At the r2SCAN+D3(BJ) level, C10H8N2S2 in P21/c (at 1.5 GPa) shows a volume of 9.6 Å³/atom. Experimentally, C10H8N2S2 (P21/c) at ambient pressure has a volume of 10.94 Å³/atom (153 K, diffraction).